[PET-OMAD-S (machine-learned potential)] ordered In₀.₇₅Al₀.₂₅P₀.₅Sb₀.₅ (space group Amm2): elastic-constant Debye temperature TD = 240.0 K
[MS-PBEl] strontium yttrium tantalate (space group P2₁/c), at 4 GPa: calculated band gap = 4.23 eV; vs lab value: Sr2YTaO6 (P21/c) at ambient pressure: optical gap = 4.7 eV (at room temperature, from the onset of optical absorption)
[DFT (PBEsol)] Ti₆RhCu (space group I4/mmm): E_form = -0.26 eV/atom
[PET-MAD-S 1.6 (machine-learned potential)] Cu₂ZnGeSTe₃ (space group Cm): mean atomic volume = 24.8 Å³ per atom
[hybrid DFT (HSE06)] cadmium(II) oxide (space group Fm3̄m), -1% biaxial strain in the (001) plane: calculated smallest direct gap = 2.280 eV, strain energy = 1.720 meV/atom, half-trace of the in-plane stress tensor (compression negative) = -2.168 GPa; vs lab value: CdO (Fm-3m): smallest direct gap = 2.29 eV (polycrystal, optical, degenerate n-type, annealed at 1000 C, Burstein-shifted, photocurrent spectroscopy)
[hybrid DFT (HSE06)] CuAgAl2S3Te (space group Cm): calculated band gap = 2.01 eV
[SevenNet-l3i5 (machine-learned potential)] Ca₃HfTiO₇ (space group I4mm), at 16 GPa: mean atomic volume = 12.2 Å³ per atom
[r²SCAN+D3(BJ)] HfZr₂S₃Se₃ (space group Cm), -0.8% biaxial strain in the (001) plane: directionally averaged hole effective mass (harmonic mean) = 0.320 m₀, strain energy = 1.610 meV/atom, half-trace of the in-plane stress tensor (compression negative) = -1.288 GPa